Within GGA-PBEsol, NbZrTa2Ge2 (I4mm) (remark: without LO-TO splitting) is found to have a highest Γ-point phonon frequency of 259 1/cm.

Within GGA-PBEsol, AlGaCu2Se4 (I-4, no. 82) (remark: without LO-TO splitting) is found to have a highest Γ-point phonon frequency of 342 1/cm.

Within TASK, SnAs4Se7 (P-3m1, no. 164) is found to have a harmonic mean of the directional hole effective masses of 0.370 m0.

Within HSE, Pd5ScSi (P4/mmm, no. 123) (remark: doubtful: it includes the strain energy of another functional's geometry) is found to have a ΔHf of -1.02 eV/atom.

Within GGA-PBEsol, La2RuPd (P4/mmm) is found to have a lowest q = 0 optical phonon frequency ν_opt (minus sign if imaginary) of 49.24 1/cm.

Within r²SCAN, PdCaF6 (R-3) (remark: without LO-TO splitting) is found to have a highest Γ-point phonon frequency of 593 1/cm.

Ir2LaB2N (I4/mmm, no. 139) was studied in LAK, where its mean atomic volume equals 13.1 A^3/atom.

α-Ti ([11-20] axis strained uniaxially by +0.5%) was studied in GFN1-xTB (tight binding), where its elastic strain energy equals 0.363 meV atom⁻¹ and its uniaxial stress (tension positive) equals 0.820 GPa.

Within LDA, KIF6 (R-3, no. 148) (remark: doubtful: it includes the strain energy of another functional's geometry) is found to have a ΔHf of -2.21 eV/atom.

zinc-blende SiGe (F-43m) (+3% shear strain between [001] and [110]) was studied in r²SCAN, where its elastic strain energy equals 4.643 meV atom⁻¹ and its shear stress σs equals 2.323 GPa.

AgCsBr2 (P4/nmm, no. 129) was studied in HSE, where its computed minimum vertical band gap equals 3.558 eV.

Within HSE, CdZnSr2C4N8 (Amm2, no. 38) (remark: doubtful: it includes the strain energy of another functional's geometry) is found to have a mixing enthalpy with respect to Cmcm SrZnC2N4 and Cmcm SrCdC2N4 of 8.015 meV atom⁻¹.

Within GW (G0W0 from PBEsol), 1T-TiTe2 (sheared by +3% between the [1-100] and [0001] axes) is found to have a DOS near EF (about ±0.2 eV) of 0.347 states/eV per atom and an average vF of 4.175 10⁵ m/s.

Within PET-OMat-S (machine-learned potential), Ni6MoHf (P-6m2, no. 187) is found to have a mean atomic volume of 12.3 A^3/atom.

Cd3MgS4 (P-43m, no. 215) ((001) in-plane biaxial strain of -0.8%) was studied in MS2, where its mean atomic volume equals 24.5 A^3/atom.

Bi3Sb2Te (P-3m1, no. 164) was studied in GGA-PBEsol, where its mean atomic volume equals 31.6 A^3/atom.

Within r²SCAN, CdMgTeS (Cm, no. 8) is found to have a Γ-point frequency of the computational cell's topmost phonon branch of 337.5 1/cm and a mixing enthalpy with respect to Cm MgCdS2 and Cm MgCdTe2 of 12.62 meV atom⁻¹.

Within GGA-PBEsol, FeN4 (P-1, no. 2) ((001) in-plane biaxial strain of -2%) is found to have a lowest q = 0 optical phonon frequency ν_opt (minus sign if imaginary) of 348.9 1/cm.

Ge2Al3GaO8 (P1, no. 1) was studied in MACE-MPA-0 (machine-learned potential), where its Hill shear modulus equals 30.36 GPa, its Young's modulus E in the Hill approximation equals 77.94 GPa, its Γ-point frequency of the computational cell's topmost phonon branch equals 959.3 1/cm, its mixing enthalpy with respect to Ama2 GeGa2O4 and Ama2 GeAl2O4 equals 2.130 meV atom⁻¹, its Poisson's ratio (Voigt–Reuss–Hill average) equals 0.283 and its longitudinal sound velocity vl (polycrystalline) equals 5.441 km s⁻¹.

Within GGA-PBEsol, La3Zn2Ga (P4/mmm) (-1.5% biaxial strain in the (100) plane) is found to have a DOS near EF (about ±0.2 eV) of 1.031 states/eV per atom, an elastic strain energy of 1.933 meV atom⁻¹ and an average in-plane stress (tensile positive) of -0.889 GPa.

Within GGA-PBEsol, AuAg2Hf (I4/mmm, no. 139) (using the TiAg2Au cell parameters) is found to have a ⟨dNN⟩ of 2.845 Å and a mean distance between the hafnium site and the 12 closest atoms of 2.852 Å.

Z-phase TaCrN (P4/nmm) was studied in r²SCAN, where its mean atomic volume equals 11.0 A^3/atom.

Within HSE, ZnRh2Cu (I-4m2, no. 119) is found to have a computed band gap of 0.00 eV.

Within r²SCAN, In4NSb2As (Pm, no. 6) is found to have an average distance from Sb to its 4 nearest neighbors of 2.815 Å and an average distance from As to its 4 nearest neighbors of 2.639 Å.

KBaTi2O6 (Fm-3m) was studied in r²SCAN, where its mean atomic volume equals 12.5 A^3/atom.

BiIn2As (I-42d, no. 122) was studied in r²SCAN, where its lowest q = 0 optical phonon frequency ν_opt (minus sign if imaginary) equals 33.39 1/cm, its directionally averaged lattice thermal conductivity κL at 300 K equals 5.322 W/mK, its κL (⊥ c, 300 K) equals 5.341 W/mK, its κL along the c axis at 300 K equals 5.283 W/mK and its average κL at 300 K (isotopically pure) equals 5.324 W/mK.

Ag2HgSnSTe3 (Cm) was studied in TM, where its ΔHf equals -0.08 eV/atom.

Within GGA-PBEsol, Ag3V2 (I4/mmm, no. 139) is found to have a mean atomic volume of 15.1 A^3/atom.

Within optB88-vdW, CuLiH (P4/mmm, no. 123) (using the LiPdH cell parameters) is found to have a DOS near EF (about ±0.2 eV) of 0.236 states/eV per atom, an average vF of 8.364 10⁵ m/s, a free-carrier plasma energy averaged over all directions of 6.739 eV, a basal-plane Drude plasma energy ħω_p of 7.078 eV, a c-axis Drude plasma frequency of 6.003 eV and a direction-averaged resistivity scaling figure of merit (ρ0λ) of 9.568 10⁻¹⁶ Ω m².

Within HSE03, Ga2TeSe (R3m, no. 160) ((0001) in-plane biaxial strain of +3%) is found to have a computed band gap of 0.68 eV. As measured, GaTe0.5Se0.5 (alloy, monoclinic, C2/m) has a band gap of 1.8 eV (nanostructure, photoluminescence).

Within GGA-PBEsol, NbLa2KO6 (C2/m, no. 12) ((001) in-plane biaxial strain of +2%, no out-of-plane cell relaxation) is found to have a lowest q = 0 optical phonon frequency ν_opt (minus sign if imaginary) of 81.73 1/cm.

WScN3 (P21/m, no. 11) was studied in GGA-PBEsol, where its ΔHf equals -1.04 eV/atom.